First-principles data

1. GeBiSbTe4, sheet, +2% uniaxial strain in its plane, at right angles to a shortest lattice vector: HSE06 computed electronic band gap 0.45 eV
2. TaTiPb2O6 (P4/mmm, tetragonal): WC computed electronic band gap 0.00 eV
3. defect chalcopyrite Ga2ZnSe4: r2SCAN computed electronic band gap 2.02 eV; vs experimental value: band gap 2.2 eV (defect chalcopyrite, 298 K, approximate)
4. ZnCd2SeTe2 (Imm2, orthorhombic), +6.75% shear, axes [010] and [001]: HSE06@PBE computed electronic band gap 1.44 eV
5. HfTiO4 (I-4m2), -1% biaxial strain in the (001) plane: LDA+U computed electronic band gap 2.63 eV; vs experimental value: HfTiO4 (orthorhombic, Pbcn): optical gap 3.42 eV (nanostructure, nanocrystalline sputtered film, allowed indirect transition, optical transmission)
6. Ba3N (P6_3/mcm, hexagonal), uniaxially strained by -0.5% along [0001]: PBE computed electronic band gap 0.00 eV; vs experimental value: unstrained Ba3N (P63/mcm): band gap 0 eV (metallic, no gap)
7. Al4ScLuO8 (C2/m, monoclinic): HSEsol computed electronic band gap 0.00 eV
8. BaH2 (Fm-3m, cubic): PBE0@PBE computed electronic band gap 2.84 eV